First-principles data

PBEsol+D3(BJ) run on ordered Mg0.5Hg0.5S (I-42d) (remark: without LO-TO splitting) finished: highest-frequency Γ mode without LO–TO splitting = 384 cm^-1
DFT-HSE06 run on IrCuZnGa (I-4m2) (remark: without LO-TO splitting) finished: highest-frequency Γ mode without LO–TO splitting = 206 cm^-1
DFT-PBEsol run on IrBiS (Pca2_1) (remark: without LO-TO splitting) finished: highest-frequency Γ mode without LO–TO splitting = 343 cm^-1 [experimental value: IrBiS (P213): highest zone-centre phonon = 328.8 cm⁻¹ (single crystal, 295 K, Raman)]
DFT-PBEsol run on PbGe5 (P6_3mc) (remark: without LO-TO splitting) finished: highest-frequency Γ mode without LO–TO splitting = 259 cm^-1
optPBE-vdW run on B6P2AsSb3 (P3m1), biaxially strained by -2.4% in the (10-10) plane (remark: without LO-TO splitting) finished: highest-frequency Γ mode without LO–TO splitting = 766 cm^-1
DFT-PBEsol run on Ge2C (I-4m2) (remark: without LO-TO splitting) finished: highest-frequency Γ mode without LO–TO splitting = 633 cm^-1
DFT-r2SCAN run on ordered Hf0.75Ti0.25O2 (P-43m) (remark: without LO-TO splitting) finished: highest-frequency Γ mode without LO–TO splitting = 751 cm^-1
EAM (force field) run on PtPd2 (P-3m1), biaxially strained by +3% in the (0001) plane (remark: without LO-TO splitting) finished: highest-frequency Γ mode without LO–TO splitting = 195 cm^-1
DFT-HSE06 run on Mg2CdZnS4 (I-42m) (remark: without LO-TO splitting) finished: highest-frequency Γ mode without LO–TO splitting = 343 cm^-1
DFT-PBEsol run on InGa2AlAs4 (Amm2), ε_[100] = -1%, uniaxial (remark: without LO-TO splitting) finished: highest-frequency Γ mode without LO–TO splitting = 351 cm^-1
PET-OMAD-S (machine-learned potential) run on In4BP5 (R3m) (remark: without LO-TO splitting) finished: highest-frequency Γ mode without LO–TO splitting = 695 cm^-1
DFT-PBEsol run on LuMo5 (P4/mmm), in the LaMo5 lattice (remark: without LO-TO splitting) finished: highest-frequency Γ mode without LO–TO splitting = 237 cm^-1